LiGaI<sub>3</sub> (P6<sub>3</sub>/mcm) by r2SCAN+rVV10 → volume 35 Å³/atom; vs measured: LiGaI3 (P21/m): volume 34.32 Å³/atom (diffraction)
CsBaSbP<sub>6</sub> (P2<sub>1</sub>/m), no spin by r2SCAN+rVV10 → volume 32 Å³/atom
EuMgF<sub>4</sub> (Cmc2<sub>1</sub>) by r2SCAN+rVV10 (remark: the magnetic order is undecided) → largest atomic moment 6.77 μB, magnetisation 1.04 T, lead of parallel spins over the best other order 0.0 meV per magnetic atom
Sr<sub>2</sub>CoOsO<sub>6</sub> (P-1) by r2SCAN → volume 12 Å³/atom
MnCu2Zn (Fm-3m), double counting: fixed, kelvin: 600 by PBEsol+DMFT at 600 K with a fixed double counting → magnetic ions' share of the states at the poorer edge of the gap by DMFT, taken as 0 if there is no gap or a wide band sets it 0.0 %
Tl3InAs2 (P-1), no spin by r2SCAN+rVV10 → shear modulus 11 GPa, Young's modulus 30 GPa
NiCu2Zn (P4/mmm) by PBE → volume 12 Å³/atom; vs measured: volume 12.01 Å³/atom (diffraction)
CaF2-type CoSi<sub>2</sub> by PBE → net moment 0.0 μB/atom
LiSrSF (P4/nmm) by HSEsol → calculated least direct gap 4.60 eV, density 3.57 g/cm³, energy above competing phases 40 meV/atom
KNa<sub>2</sub>Zn<sub>3</sub>P<sub>3</sub> (P6<sub>3</sub>/mmc) by r2SCAN → net moment 0.0 μB/atom
RbTlAu2Br6 (P21/m) by r2SCAN+rVV10 → density 6.06 g/cm³, energy above competing phases 2 meV/atom, cohesive energy 2.70 eV/atom
Ag<sub>2</sub>GeS<sub>3</sub> (Cmc2<sub>1</sub>) by r2SCAN → static permittivity 10
Ce<sub>8</sub>Re<sub>13</sub>B<sub>12</sub> (R-3m) by r2SCAN → energy of formation -0.4 eV/atom
BiSbTe<sub>2</sub>Se (R-3m) by HSE06 → calculated least direct gap 0.44 eV
Mg2Ni6BH (Fm-3m) by PBEsol → calculated band gap 0.0 eV
BeP<sub>2</sub>O<sub>6</sub> (P2<sub>1</sub>/c) by r2SCAN → net moment 0.0 μB/atom
PbFeO(BO<sub>3</sub>) (Pnma) by r2SCAN → energy of formation -1.8 eV/atom
MoBr2F2 (Cmce) by r2SCAN+rVV10 → volume 23 Å³/atom
BaSiN<sub>2</sub> (Cmce) by r2SCAN → shear modulus 41 GPa, Young's modulus 108 GPa
HBr<sub>2</sub> (C2/m) by r2SCAN+rVV10 → net moment 0.0 μB/atom
SrNiAl<sub>4</sub> (Cmcm) by r2SCAN → bulk modulus 72 GPa
Cr<sub>2</sub>ThO<sub>4</sub> (I4<sub>1</sub>/a) by HSE06 → volume 12 Å³/atom
Si<sub>2</sub>O<sub>3</sub>BrCl (P1) by rev-vdW-DF2 → density 2.26 g/cm³
BaMnO2 (C2/c) by r2SCAN+U → largest atomic moment 3.64 μB, magnetisation 0.00 T, lead of parallel spins over the best other order -123 meV per magnetic atom
Be(HF<sub>2</sub>)<sub>2</sub> (I-42d) by PBE → density 1.34 g/cm³, energy above competing phases -14 meV/atom, cohesive energy 4.12 eV/atom
Mo<sub>5</sub>FeB<sub>2</sub> (I4/mcm) by r2SCAN → largest atomic moment 2.27 μB, magnetisation 0.00 T, size of the spin polarisation at Fermi level 0.0 %, lead of parallel spins over the best other order -45 meV per magnetic atom
Mo<sub>5</sub>PtB<sub>2</sub> (I4/mcm) by PBE → net moment 0.0 μB/atom
YNiMn<sub>2</sub>O<sub>6</sub> (Immm) by r2SCAN → volume 10 Å³/atom
Li3NbO4 (P63mc) by r2SCAN → volume 11 Å³/atom; vs measured: Li3NbO4 (C2/m): volume 9.48 Å³/atom (300 K, diffraction)
GeSeS (Pm) by a fit to the RPA's screening (on r2SCAN's bands) → inverse range of the screening 1.22 Å⁻¹
Li<sub>2</sub>BN<sub>2</sub> (Immm) by r2SCAN → density 1.52 g/cm³, cohesive energy 4.35 eV/atom
Ni<sub>3</sub>GeBiS<sub>2</sub> (C2/m) by r2SCAN+rVV10 → net moment 0.0 μB/atom